Calculated properties

crystal	symmetry	theory	volume [Å³ per atom]	expt.
AlN	#216	PBEsol	10.5	AlN (P63mc): volume = 10.43 Å³/atom (diffraction)